First-principles data

We ran vdW-DF-C09 on oxygen at the nitrogen position (next to 6 Al) in ScAl₃N₄ (space group Pm3̄m, #221) (O doping level: 25%) (remark: doubtful) and found that its cell spin magnetic moment is 0.000 Bohr magnetons and its highest spin moment of any atom is 0.000 Bohr magnetons.

When a (110) slab of Zr₂PtZn (space group P4mm, #99) (7.1 Å slab) is calculated with DFT (PBEsol), the average nearest-neighbor distance is 2.705 angstrom, the separation of the film's two opposite outermost atomic planes is 4.969 angstrom and the minimum interatomic distance is 2.600 angstrom.

When a sheet of AlCl3 (space group C2/m) (3 layers) is calculated with PBE+D3, the ionization potential (IP) is 7.77 eV.

We ran PBE+rVV10L on TaW2 (space group Fmmm) (under -1.2% of biaxial strain in the (001) plane ({110} on the underlying cubic axes)) and found that its D(E) averaged from about 0.4 eV below to about 0.4 eV above EF is 0.484 states/eV per atom.

We ran mBJ on neutral interstitial nitrogen in Zr₃Si₃N₈ (space group R3, #146) (28-site supercell) and found that its computed maximum gap around the Fermi energy is 2.961 eV and its computed energy of the lowest unoccupied state relative to the highest occupied state is 0.000 eV.

We ran DFT (PBEsol) on In₂Ga₃PAs₄ (space group R3m, #160) and found that its minimum optical phonon frequency ω_min at the Γ point (imaginary modes negative) is 36.67 cm-1.

When MgCd₄SSe₄ (space group Imm2, #44) is calculated with DFT (PBEsol), the minimum optical phonon frequency ω_min at the Γ point (imaginary modes negative) is 34.90 cm-1.

We ran PET-OMAD-S (machine-learned potential) on the neutral tin vacancy (site 1 of 2) in Li₃Ag₃Sn₂ (space group Pmm2, #25) (32-atom supercell, -1% in-plane biaxial strain, (001)-oriented in the ordered crystal's frame, pure-element reservoirs) and found that its E_form is 1.50 eV.

We ran DFT (PBE) on IrRhNiAl₃ (space group P4mm, #99) and found that its D(E) averaged from about 0.2 eV below to about 0.2 eV above EF is 0.438 states/eV per atom, its polycrystalline shear modulus in the Voigt-Reuss-Hill approximation is 79.33 GPa, its Young's modulus (Voigt–Reuss–Hill average) is 209.3 GPa, its elastic stiffness c11 is 285.0 GPa, its elastic stiffness c12 is 131.7 GPa and its elastic stiffness c13 is 171.8 GPa.

When a (010) slab of FeB-type titanium monoboride (4.6 Å slab) is calculated with DFT (r2SCAN), the work function is 3.84 eV.

When a (112̄0) slab of GaAl₂PAs₂ (space group P3m1, #156) (4.0 Å slab) is calculated with DFT-LDA, the computed direct band gap is 2.010 eV.

When the (11-20) surface of Zn5SSe2Te2 (space group R3m) (6.1 Å film) is calculated with AM05, the ionization potential (IP) is 5.37 eV.

When Bi substituting for Se in Hg3SeTe2 (space group P3m1) (1 in 4) is calculated with DFT-LDA, the unit-cell parameter a is 4.507 angstrom, the unit-cell parameter c is 11.03 angstrom, the mean dopant–neighbour distance over the 4 closest atoms is 2.785 angstrom and the per-atom volume change ΔV/V0 is 1.776 %.

We ran DFT (PBE) on germanium at the gallium position (site 3 of 3) in Ga₃Al₂As₂Sb₃ (space group R3m, #160) (Ge doping level: 16.7%) and found that its unit-cell parameter a is 4.280 angstrom, its unit-cell parameter c is 52.39 angstrom, its mean dopant–neighbour distance over the 4 closest atoms is 2.707 angstrom and its per-atom volume change ΔV/V0 is 1.348 %.

When a 2D sheet of Sb₂Se₂Te (space group R3m, #160) (1 monolayer) is calculated with r2SCAN+D3(BJ) (remark: doubtful), the electron affinity (EA) is 4.68 eV.

We ran DFT (PBE) on Sb substituting for Si in SiGe2N4 (space group P21/m) (1 in 4) and found that its unit-cell parameter a is 8.010 angstrom, its lattice parameter b is 3.123 angstrom, its unit-cell parameter c is 8.105 angstrom, its mean dopant–neighbour distance over the 4 closest atoms is 2.059 angstrom and its per-atom volume change ΔV/V0 is 4.182 %.

We ran MS2 on a 2D sheet of NbS₂I₂ and found that its electron affinity (EA) is 3.95 eV.

When Sb₂SSeTe (space group R3m, #160) is calculated with PBE+D3 (remark: doubtful: it includes the strain energy of another functional's geometry), the ΔHf is -0.19 eV per atom.

We ran PBE+D3(BJ) on a 2D sheet of copper monochloride (space group P4₂/ncm, #138) (2 ML) and found that its electron affinity (EA) is 3.42 eV.

When PdNiGeSi (space group Pmm2, #25) is calculated with MACE-MPA-0 (machine-learned potential), the minimum optical phonon frequency ω_min at the Γ point (imaginary modes negative) is 79.88 cm-1.

When indium at the silver position in NiAg (space group R3̄m, #166) (on 1 of 16 sublattice sites) is calculated with SevenNet-l3i5 (machine-learned potential), the substitution energy E_sub is -0.74 eV.

When a neutral Ag vacancy (site 1 of 2) in 4H-Ag (space group P63/mmc) (36-atom cell, from the pure elements) is calculated with SCC-DFTB (tight binding), the E_form is 1.30 eV.

When a (0001) slab of ilmenite-type magnesium metastannate (19.0 Å slab) is calculated with BLYP+D3(BJ), the ionization potential (IP) is 5.79 eV.

We ran PBE+U on Mn2V2O7 (space group C2/m) and found that its highest spin moment of any atom is 4.381 Bohr magnetons. Measurements on Mn2V2O7 (alpha, triclinic, P-1) find an ordered moment of 5.19 μB (single crystal, for Mn, 4 K, single-crystal neutron diffraction refinement).